DFT results

Formula & Space group & Method & Result & measured \\
\hline
Cd$_2$PbCl$_6$ & P$\bar{3}$1m, trigonal & hybrid DFT (HSE06) & computed minimum direct band gap 4.56 eV & - \\
W2B & I4/mcm & r2SCAN+DMFT at 600 K with a fixed double counting, paramagnetic & DMFT-calculated electronic gap of the paramagnet 0.0 eV; effective mass enhancement from dynamical mean-field theory 1.07; DMFT instantaneous local magnetic moment 1.691 Bohr magnetons & band gap 0 eV (a metal, no gap) \\